Simulation summary

trigonal BeTiN2 (P3m1), start: r²SCAN
functional: G0W0@r2SCAN
smallest direct quasiparticle gap from G0W0 on top of r2SCAN: 3.03 eV
G₀W₀/r²SCAN gap difference Eg(direct) − Eg(fundamental): 0.76 eV

cubic dicalcium stannide (Fm-3m), start: r²SCAN
functional: G0W0@r2SCAN
smallest direct quasiparticle gap from G0W0 on top of r2SCAN: 1.53 eV
G₀W₀/r²SCAN gap difference Eg(direct) − Eg(fundamental): 0.22 eV
experimental value: Ca2Sn (Pnma): band gap 0.9 eV (298 K)

Rb2O (P42/mnm)
functional: G0W0@r2SCAN
smallest direct quasiparticle gap from G0W0 on top of r2SCAN: 1.71 eV
G₀W₀/r²SCAN gap difference Eg(direct) − Eg(fundamental): 0.11 eV

perovskite strontium hafnium sulfide, start: r²SCAN
functional: G0W0@r2SCAN
smallest direct quasiparticle gap from G0W0 on top of r2SCAN: 2.67 eV
G₀W₀/r²SCAN gap difference Eg(direct) − Eg(fundamental): 0.00 eV

GeP2 (P-421m)
functional: G0W0@r2SCAN
smallest direct quasiparticle gap from G0W0 on top of r2SCAN: 2.13 eV
G₀W₀/r²SCAN gap difference Eg(direct) − Eg(fundamental): 0.35 eV

monoclinic KB2F7 (P21/c)
functional: G0W0@r2SCAN
smallest direct quasiparticle gap from G0W0 on top of r2SCAN: 13.92 eV
G₀W₀/r²SCAN gap difference Eg(direct) − Eg(fundamental): 0.01 eV

rhombohedral Rb3AgC4 (R-3m), start: r²SCAN
functional: G0W0@r2SCAN
smallest direct quasiparticle gap from G0W0 on top of r2SCAN: 5.25 eV
G₀W₀/r²SCAN gap difference Eg(direct) − Eg(fundamental): 0.35 eV

tetragonal Rb2MgCdBr6 (P4/m), start: r²SCAN
functional: G0W0@r2SCAN
smallest direct quasiparticle gap from G0W0 on top of r2SCAN: 4.76 eV
G₀W₀/r²SCAN gap difference Eg(direct) − Eg(fundamental): 0.26 eV

tetragonal CaRe2O8 (calcium perrhenate) (I-4), start: r²SCAN
functional: G0W0@r2SCAN
smallest direct quasiparticle gap from G0W0 on top of r2SCAN: 6.20 eV
G₀W₀/r²SCAN gap difference Eg(direct) − Eg(fundamental): 0.00 eV

SnP2Se6 (R3)
functional: G0W0@r2SCAN
smallest direct quasiparticle gap from G0W0 on top of r2SCAN: 1.75 eV
G₀W₀/r²SCAN gap difference Eg(direct) − Eg(fundamental): 0.23 eV

orthorhombic Li2CO3 (dilithium carbonate) (C2221), start: r²SCAN
functional: G0W0@r2SCAN
smallest direct quasiparticle gap from G0W0 on top of r2SCAN: 9.86 eV
G₀W₀/r²SCAN gap difference Eg(direct) − Eg(fundamental): 0.45 eV
experimental value: Li2CO3 (C2/c): optical gap 7.5 eV (roughly, between 7.1 and 7.6 eV by the onset's assumed shape, at 295 K, by reflection electron energy loss spectroscopy)

cubic RbNaSiF6 (F-43m), start: r²SCAN
functional: G0W0@r2SCAN
smallest direct quasiparticle gap from G0W0 on top of r2SCAN: 12.67 eV
G₀W₀/r²SCAN gap difference Eg(direct) − Eg(fundamental): 0.00 eV

NaGe (C2/c), start: r²SCAN
functional: G0W0@r2SCAN
smallest direct quasiparticle gap from G0W0 on top of r2SCAN: 1.70 eV
G₀W₀/r²SCAN gap difference Eg(direct) − Eg(fundamental): 0.19 eV

monoclinic Na2C2 (disodium acetylide) (C2/m), start: r²SCAN
functional: G0W0@r2SCAN
smallest direct quasiparticle gap from G0W0 on top of r2SCAN: 6.78 eV
G₀W₀/r²SCAN gap difference Eg(direct) − Eg(fundamental): 0.01 eV

tetragonal Li3AuS2 (P42/mcm), start: r²SCAN
functional: G0W0@r2SCAN
smallest direct quasiparticle gap from G0W0 on top of r2SCAN: 3.75 eV
G₀W₀/r²SCAN gap difference Eg(direct) − Eg(fundamental): 0.46 eV

tetragonal LiH4BO4 (lithium tetrahydroxyborate) (I-4)
functional: G0W0@r2SCAN
smallest direct quasiparticle gap from G0W0 on top of r2SCAN: 9.35 eV
G₀W₀/r²SCAN gap difference Eg(direct) − Eg(fundamental): 0.15 eV

CsGaSe2-mC16, start: r²SCAN
functional: G0W0@r2SCAN
smallest direct quasiparticle gap from G0W0 on top of r2SCAN: 4.39 eV
G₀W₀/r²SCAN gap difference Eg(direct) − Eg(fundamental): 0.03 eV

cubic aluminum monophosphide, start: r²SCAN
functional: G0W0@r2SCAN
smallest direct quasiparticle gap from G0W0 on top of r2SCAN: 4.50 eV
G₀W₀/r²SCAN gap difference Eg(direct) − Eg(fundamental): 1.77 eV
experimental value: smallest direct gap 3.6 eV (cubic, 4.2 K, at Γ point)

rhombohedral LaBO3 (lanthanum orthoborate) (R-3c)
functional: G0W0@r2SCAN
smallest direct quasiparticle gap from G0W0 on top of r2SCAN: 7.07 eV
G₀W₀/r²SCAN gap difference Eg(direct) − Eg(fundamental): 0.00 eV

cubic Li3P (trilithium phosphide) (Fm-3m), start: r²SCAN
functional: G0W0@r2SCAN
smallest direct quasiparticle gap from G0W0 on top of r2SCAN: 4.62 eV
G₀W₀/r²SCAN gap difference Eg(direct) − Eg(fundamental): 1.91 eV

orthorhombic Rb2PtS2 (Immm), start: r²SCAN
functional: G0W0@r2SCAN
smallest direct quasiparticle gap from G0W0 on top of r2SCAN: 3.26 eV
G₀W₀/r²SCAN gap difference Eg(direct) − Eg(fundamental): 0.49 eV

tetragonal WSBr4 (tungsten sulfide tetrabromide) (I4)
functional: G0W0@r2SCAN
smallest direct quasiparticle gap from G0W0 on top of r2SCAN: 2.83 eV
G₀W₀/r²SCAN gap difference Eg(direct) − Eg(fundamental): 0.11 eV

orthorhombic Cs2AgAlC6 (Amm2)
functional: G0W0@r2SCAN
smallest direct quasiparticle gap from G0W0 on top of r2SCAN: 5.29 eV
G₀W₀/r²SCAN gap difference Eg(direct) − Eg(fundamental): 0.37 eV

cubic K3AsS4 (potassium tetrathioarsenate) (I-43m)
functional: G0W0@r2SCAN
smallest direct quasiparticle gap from G0W0 on top of r2SCAN: 4.33 eV
G₀W₀/r²SCAN gap difference Eg(direct) − Eg(fundamental): 0.00 eV

trigonal Rb2AlTi2BO8 (P3), start: r²SCAN
functional: G0W0@r2SCAN
smallest direct quasiparticle gap from G0W0 on top of r2SCAN: 6.78 eV
G₀W₀/r²SCAN gap difference Eg(direct) − Eg(fundamental): 0.00 eV

monoclinic OsSbTe (P21/c), start: r²SCAN
functional: G0W0@r2SCAN
smallest direct quasiparticle gap from G0W0 on top of r2SCAN: 1.58 eV
G₀W₀/r²SCAN gap difference Eg(direct) − Eg(fundamental): 0.24 eV

triclinic NaMoO2 (P-1), start: r²SCAN
functional: G0W0@r2SCAN
smallest direct quasiparticle gap from G0W0 on top of r2SCAN: 2.14 eV
G₀W₀/r²SCAN gap difference Eg(direct) − Eg(fundamental): 0.14 eV

rhombohedral LiAlGeO4 (R3), start: r²SCAN
functional: G0W0@r2SCAN
smallest direct quasiparticle gap from G0W0 on top of r2SCAN: 7.47 eV
G₀W₀/r²SCAN gap difference Eg(direct) − Eg(fundamental): 0.02 eV

tetragonal ordered Ba0.45Sr0.55O (P4/mmm), start: r²SCAN
functional: G0W0@r2SCAN
smallest direct quasiparticle gap from G0W0 on top of r2SCAN: 3.67 eV
G₀W₀/r²SCAN gap difference Eg(direct) − Eg(fundamental): 0.00 eV

vacancy-ordered double perovskite cesium hexabromoplatinate(IV), start: r²SCAN
functional: G0W0@r2SCAN
smallest direct quasiparticle gap from G0W0 on top of r2SCAN: 3.57 eV
G₀W₀/r²SCAN gap difference Eg(direct) − Eg(fundamental): 0.04 eV
experimental value: optical gap 1.88 eV (powder)

monoclinic Rb2Al2H3 (C2/m), start: r²SCAN
functional: G0W0@r2SCAN
smallest direct quasiparticle gap from G0W0 on top of r2SCAN: 1.36 eV
G₀W₀/r²SCAN gap difference Eg(direct) − Eg(fundamental): 0.02 eV

LuTaO4 (P21)
functional: G0W0@r2SCAN
smallest direct quasiparticle gap from G0W0 on top of r2SCAN: 5.65 eV
G₀W₀/r²SCAN gap difference Eg(direct) − Eg(fundamental): 0.12 eV